Simulation summary

Within HISS, PbBiO2F in P21/m is found to have a calculated direct band gap of 3.957 eV.
An ultrathin sheet of SnPt2O6 in C2/m (2 layers) was studied in DFT-PBEsol, where its calculated direct band gap equals 1.977 eV.
The (11-20) face of ZnMoN2 in P63/mmc (7.2 Å film) was studied in DFT-HSE06, where its calculated direct band gap equals 0.749 eV.
Within DFT-HSE06, the (11-20) face of ordered Mg0.5Hg0.25Zn0.25S in P3m1 (8.0 Å film) is found to have a calculated direct band gap of 3.063 eV.
An ultrathin sheet of MgSnAt4 in C2/m (1 layer) was studied in MGGAC, where its calculated direct band gap equals 2.650 eV.
Within DFT-PBEsol, the (100) surface of MgCd4S5 in I-4m2 (8.2 Å film) is found to have a calculated direct band gap of 1.870 eV.
An ultrathin sheet of SnS2 in R-3m (2 layers) was studied in r²SCAN+D3(BJ), where its calculated direct band gap equals 2.079 eV. When bulk SnS2 (CdI2 type (C6), P-3m1) is measured, the smallest direct gap is 2.88 eV (direct transition, optical absorption).
Within DFT-HSE06, the (11-20) face of Ti2NAs in R3m (4.7 Å film) is found to have a calculated direct band gap of 0.403 eV.
Within HISS+SOC, the (010) face of Ca2CdSb2 in Pnma (9.2 Å film) is found to have a calculated direct band gap of 1.013 eV.
Within HISS, MgPb3S3Se in Cm is found to have a calculated direct band gap of 1.977 eV and a reciprocal of the direction-averaged inverse hole effective mass of 0.240 m_0.
The (100) face of ordered Mg0.2Hg0.4Zn0.4Te in Imm2 (4.4 Å film) was studied in DFT-PBEsol, where its calculated direct band gap equals 1.527 eV.
Within HSE06+D3(BJ), an ultrathin sheet of AsP in P21/m (2 layers) is found to have a calculated direct band gap of 1.734 eV. As measured, bulk AsP (alloy, Cmce) has a band gap of 0.23 eV (FTIR absorption).